Simulation summary

| crystal | symmetry | case | theory | remark | volume per atom [Å³ per atom] | experimental value |
|---|---|---|---|---|---|---|
| TiO2 | No. 137 | - | GGA-PBE | - | 10.2 | TiO2 (P42/mnm): volume 10.41 Å³/atom (diffraction) |
| Al2BaB2O7 | No. 155 | -1.5% biaxial strain in the (0001) plane | CHGNet 0.3.0 (machine-learned potential) | - | 15.3 | - |
| AlGa3P3As | No. 8 | +1.5% biaxial strain in the (001) plane | PET-OMat-S (machine-learned potential) | - | 22.0 | - |
| Ti3GeO8 | No. 8 | +3% biaxial strain in the (100) plane | GGA-PBEsol | - | 11.5 | - |
| cubic RuSrO3 | No. 221 | at 6 GPa | PET-OMat-S (machine-learned potential) | not the ground state | 12.1 | RuSrO3 (Pnma) at ambient pressure: volume 12.08 Å³/atom (diffraction) |
| Sc2GaAlO6 | R3 | - | SevenNet-l3i5 (machine-learned potential) | - | 10.5 | - |
| VWS2Te2 | No. 156 | +1.5% biaxial strain in the (0001) plane | PBE+D3(BJ) | - | 20.6 | - |
| SnHfS4 | No. 31 | at 20 GPa | PET-MAD-S 1.6 (machine-learned potential) | - | 18.5 | - |
| Pt2Ni3Fe5 | No. 166 | - | EAM (force field) | - | 11.6 | - |
| SrPbTi2S6 | P4/mmm | - | GGA-PBEsol | - | 20.9 | - |
| Hg6SeTe5 | No. 156 | - | Stillinger-Weber (force field) | - | 32.7 | - |
| SrPbHf2O6 | I-42m | - | SevenNet-l3i5 (machine-learned potential) | - | 14.1 | - |